{"compound": "orthorhombic Hg1 Pd1 Te18 Zn17", "space_group": "#31", "method": "HSE06 hybrid DFT", "theoretical band gap with spin-orbit coupling [eV]": 1.26}
{"compound": "FeCr2O4", "space_group": "I41/amd", "expt.": "FeCr2O4 (Fd-3m): saturation moment per atom 0.1143 μB (powder)", "method": "r2SCAN meta-GGA", "remark": "the magnetic order is undecided", "magnetisation [T]": 0.16}
{"compound": "rutile titania", "space_group": "#136", "system": "(110) surface", "expt.": "ionisation energy 7.67 eV (single crystal, (110) face, UPS work function plus XPS valence-band edge)", "method": "r2SCAN meta-GGA", "ionization energy [eV]": 7.6}
{"compound": "monoclinic strontium orthosilicate", "method": "a search for surface states (r²SCAN)", "remark": "may differ on a face or cut of like energy", "theoretical reach of filled surface states into the gap [eV]": 0.00}
{"compound": "cubic B6 Fe7 Ni16", "space_group": "#216", "system": "(111) surface", "method": "r2SCAN meta-GGA", "remark": "on the FeNi side of (111), with the saddle 0.16 eV below the gas", "barrier to splitting gaseous H2O in r2SCAN [eV]": 0.00}
{"compound": "rhombohedral Ba4 Mn5 O18 Rb2 Te1", "space_group": "#166", "method": "r²SCAN+U", "volume [Å³/atom]": 13}
{"compound": "monoclinic Ge1 S3 Si1", "space_group": "#14", "method": "r²SCAN+rVV10", "net moment [μB/atom]": 0.0}
{"compound": "monoclinic Hf1 O6 Ti2", "space_group": "#12", "system": "(10-1) surface", "method": "r²SCAN+rVV10", "surface energy [J/m2]": 1.1}